Computed values

HSE06@PBE gives tetragonal ordered Ba₀.₅Sr₀.₅H₂ (#123) a calculated bandgap energy of 1.57 eV.
revTPSS predicts that trigonal V₆PN₂ (#162) has a calculated bandgap energy of 0.00 eV.
PBE predicts that stannite Cu₂CoSiS₄ (remark: not the ground state) has a V/N of 17.8 Å³/atom. Experimentally, Cu2CoSiS4 (I-42m) has a volume of 17.87 Å³/atom (diffraction).
PET-OMat-S (machine-learned potential) predicts that anatase (TiO₂) (under biaxial strain of +1% in the (001) plane) has a lowest optical phonon frequency at Γ (imaginary shown as negative) of 71.74 cm-1.
SevenNet-l3i5 (machine-learned potential) predicts that monoclinic Hf₄PdCd (#12) (uniaxial [010] strain of -2%) has a V/N of 20.7 Å³/atom.
PBEsol gives rhombohedral Sc₂O₃ (#167) a V/N of 11.6 Å³/atom. When Sc2O3 (Ia-3) is measured, the volume is 11.92 Å³/atom (diffraction).
PBE predicts that monoclinic Ir₃Rh (#12) has a V/N of 14.4 Å³/atom.
PET-MAD-S 1.6+D3(BJ) (machine-learned potential) gives hexagonal ordered GaSe₀.₅S₀.₅ (#187) (uniaxial [11-20] strain of -1.6%) a strain-induced change in total energy of 1.970 meV atom⁻¹ and a uniaxial normal stress (compression negative) of -1.725 GPa.
PBE+D3(BJ) predicts that orthorhombic ordered LaCl₁.₅I₁.₅ (#38) (uniaxial [100] strain of +1.5%) (remark: without LO-TO splitting) has a highest Γ-point phonon frequency of 214 cm-1.
r2SCAN predicts that orthorhombic ordered PbS₀.₅Te₀.₅ (#25) (under biaxial strain of +1.5% in the (100) plane) has a harmonic average of the effective mass of holes over crystal directions of 0.145 m0, a strain-induced change in total energy of 2.977 meV atom⁻¹ and a mean in-plane stress σ∥ (positive = tensile) of 1.004 GPa.
PBEsol predicts that monoclinic Hf₂TiN₃ (#10) has a V/N of 10.8 Å³/atom.
PBEsol gives cubic PtMg₂ (#225) an elastic stiffness coefficient c44 of 23.37 GPa, an isotropic Poisson ratio (VRH) of 0.340, a speed of sound (longitudinal, polycrystalline) of 4.034 km s⁻¹, a shear sound speed (polycrystalline) of 1.987 km s⁻¹ and a Debye temperature derived from elastic moduli of 244.6 K.
PBEsol0 gives Janus SnSSe (#156) a calculated direct gap Eg,dir of 2.534 eV.
PET-OMat-S (machine-learned potential) predicts that rhombohedral CuTiO₂ (#166) (under biaxial strain of +1.5% in the (0001) plane) has a V/N of 11.7 Å³/atom.
PBE gives tetragonal NaAlTe₂ (#140) a calculated direct gap Eg,dir of 1.264 eV.
r2SCAN gives tetragonal Nb₃P (#121) (at 5 gigapascals) (remark: doubtful: the average over energy may be far from the value at the Fermi level itself, and can even change the other way) a mean density of states in a window of roughly ±0.4 eV centred on EF of 0.771 states/eV per atom.
PBEsol predicts that rhombohedral ordered Hf₀.₄Ti₀.₆N (#166) (uniaxial [0001] strain of +2%) has a ⟨ε⊥⟩ of -0.549 %.
PBE0 gives hexagonal Cs₂YAsSe (#187) (under biaxial strain of +2% in the (0001) plane) (remark: doubtful: the step to a band edge, which was taken from another method's bands, may not hold here) a calculated bandgap energy of 1.16 eV.
PBE predicts that orthorhombic Pb₃SSe₂ (#71) (under biaxial strain of +2.4% in the (001) plane) has a calculated bandgap energy of 0.35 eV.
PBE gives LaScO3 (P2/m) a harmonic average of the effective mass of holes over crystal directions of 1.545 m0.
MS2 predicts that beta-Si₃N₄ (P63 before optimization) has a V/N of 10.4 Å³/atom. Experimentally, it has a volume of 10.39 Å³/atom (150 K, diffraction).
r2SCAN gives tetragonal MgLa₂TiO₆ (#123) a harmonic average of the effective mass of holes over crystal directions of 1.013 m0.
PBEsol gives orthorhombic Mg₂CrWO₈ (#38) a V/N of 12.7 Å³/atom.
PBEsol predicts that sellaite (MgF₂) has a calculated bandgap energy of 7.03 eV. When it is measured, the band gap is 12.4 eV (reflectance).